Computed values

DFT (r2SCAN) predicts that AgCuSO4 (I-4) has a volume of 13.3 Å^3/atom. DFT-PBEsol predicts that cubic BaAlBr6 (Fm-3m) has a volume of 44.3 Å^3/atom. DFT-PBEsol predicts that tetragonal V5Te4 (I4/m) (at 3 GPa) has a volume of 18.9 Å^3/atom. DFT-PBEsol gives monoclinic Sc2FeRu3C2P2 (Cm) (+0.8% (100) biaxial strain) a volume of 13.1 Å^3/atom. DFT (r2SCAN) gives tetragonal ordered Hf0.2Zr0.8N (I4/mmm) a volume of 11.9 Å^3/atom. Measurements on unstrained NbCo2 (Fd-3m) find a volume of 12.95 Å³/atom (diffraction). MACE-MPA-0 (machine-learned potential) predicts that hexagonal NbCo2 (P63/mmc) (-1% axial strain in the [0001] direction) has a volume of 12.8 Å^3/atom. DFT (r2SCAN) gives tetragonal Na2AgBiS4 (I-4) a volume of 27.6 Å^3/atom. PBE+U gives monoclinic K2V2Al2O7 (Cm) a volume of 18.9 Å^3/atom. hybrid DFT (HSE06) predicts that orthorhombic Hf2TaSi2Ge (Cmmm) has a volume of 17.2 Å^3/atom. DFT-PBEsol gives hexagonal LuZn2 (P6/mmm) a volume of 18.1 Å^3/atom. PET-OMat-S (machine-learned potential) gives triclinic Ba2Sr2SnS5 (P1) (50% unlike-species pairs, P1 ordering) a volume of 30.0 Å^3/atom. DFT (LDA) gives tetragonal BaIr2B2 (I4/mmm) a volume of 16.9 Å^3/atom. hybrid DFT (HSE06) predicts that Ca2OsBiO6 (R-3) (-1% biaxial strain in the (0001) plane) has a volume of 13.6 Å^3/atom. hybrid DFT (HSE06) gives NiPdAuZn3 (I4/mmm) (-0.75% biaxial strain in the (110) plane) a volume of 13.9 Å^3/atom. DFT-PBEsol gives tetragonal ordered Ga0.6Al0.4As (I-4m2) (+3% axial strain in the [100] direction) a volume of 23.1 Å^3/atom. DFT (LDA) predicts that orthorhombic BaLi4P2 (Cmmm) has a volume of 19.4 Å^3/atom.